First-principles data

rhombohedral AgSbS₂ (space group No. 148) by HSE06@PBE → computed Eg 1.13 eV; vs experiment: AgSbS2 (phase not stated): band gap 1.73 eV
cubic V₂C (space group No. 227) by DFT-PBEsol → formation energy per atom -0.44 eV per atom; vs experiment: V2C (phase not stated): formation enthalpy -35.4 kcal/mol (298 K)
4H-Si by DFT-PBE → hole effective mass (harmonic mean over directions) 0.281 m₀; vs experiment: Si (Fd-3m): hole mass 0.49 m_e (300 K)
orthorhombic TiNbO₄ (space group No. 29), biaxially strained by -1.2% in the (100) plane by DFT-PBEsol → largest atomic spin magnetic moment 0.364 μB
NiPt (space group R-3m) by DFT-PBE → mean atomic volume 13.6 Å3/atom
CoGe (space group R-3m) by rev-vdW-DF2 → mean density of states in a window of roughly ±0.2 eV centred on EF 0.839 states/eV per atom, average electron speed at the Fermi level 3.434 10⁵ m/s, spin polarisation in the vicinity of the Fermi level -17.00 %, largest atomic spin magnetic moment 0.209 μB
In3Al2GaSe6, sheet, +2.25% uniaxial strain along a shortest lattice vector by DFT (LDA) (remark: doubtful) → ionization potential 6.31 eV
rhombohedral InSn (space group No. 166) by DFT-PBE → mean atomic volume 28.4 Å3/atom
Cs2InTiH6 (space group Fm-3m) by DFT-PBEsol → mean atomic volume 17.2 Å3/atom
SnGeTe₂, ultrathin sheet by PBE+SOC (remark: doubtful) → electron affinity (EA) 3.22 eV
hexagonal La₂O₂S (space group No. 164), -2.4% [0001] uniaxial strain by DFT (LDA) → computed lowest direct bandgap 3.475 eV
monoclinic Ga₅P₂As₃ (space group No. 8), uniaxial ε_[100] = +4.5%, ε⊥ = 0 by DFT-PBEsol → electron effective mass m* 0.04 m₀
monoclinic Ga₆N₅P (space group No. 8), +1.5% [010] uniaxial strain by DFT-PBEsol → unit-cell parameter a 17.09 Å, length of lattice vector b 3.328 Å, cell length c 5.359 Å, density 5.658 g/cc, average nearest-neighbor distance 1.979 Å, d_min(P–first shell) 2.222 Å
monoclinic Ga₈P₅As₃ (space group No. 6) by DFT-PBEsol (remark: doubtful: it includes the strain energy of another functional's geometry) → formation energy per atom -0.34 eV per atom
monoclinic Li₄H₃O₃I (space group No. 11), same cell size and shape as Li₄H₃O₃Br by DFT-PBE → lowest zone-center optical phonon frequency (negative if imaginary) 54.50 cm⁻¹, average ε∞ 2.725, mean long-wavelength refractive index 1.651
rhombohedral InGa₃P₂Sb₂ (space group No. 160) by DFT-PBE → computed Eg 0.00 eV
rhombohedral TaTe₂ (space group No. 166) by DFT (LDA) → mean atomic volume 25.2 Å3/atom; vs experiment: TaTe2 (C2/m): volume 26.32 Å³/atom (diffraction)
alpha-PbO2-type GeO₂ by rigid-ion Morse (force field) → mean atomic volume 9.3 Å3/atom; vs experiment: GeO2 (P42/mnm): volume 9.23 Å³/atom (diffraction)
monoclinic MoWTe₄ (space group No. 12), -1% [010] uniaxial strain by rVV10 (remark: doubtful) → electron effective mass m* 0.51 m₀
cubic Mg₃P₂ (space group No. 224) by DFT-PBE → computed Eg 1.11 eV; vs experiment: Mg3P2 (Ia-3): band gap 1.6 eV (approximate value)
Sc2InGaSe6 (space group R3), +2% biaxial strain in the (0001) plane by DFT-PBE (remark: doubtful: the gap is so narrow that the bands may be inverted) → electron effective mass m* 0.43 m₀
Sr2MoCrO6 (space group P4/mmm) by DFT-PBE (remark: not the ground state; doubtful) → net magnetic moment μ 0.20 Bohr magnetons per atom
orthorhombic SrY₂CoO₅ (space group No. 71), biaxially strained by +2.4% in the (001) plane by DFT-PBEsol → d_max from O to its first coordination shell 2.414 Å, strain component in the direction normal to (001) -1.484 %
rhombohedral SnRuAs₂ (space group No. 160) by DFT-PBEsol → mean atomic volume 23.6 Å3/atom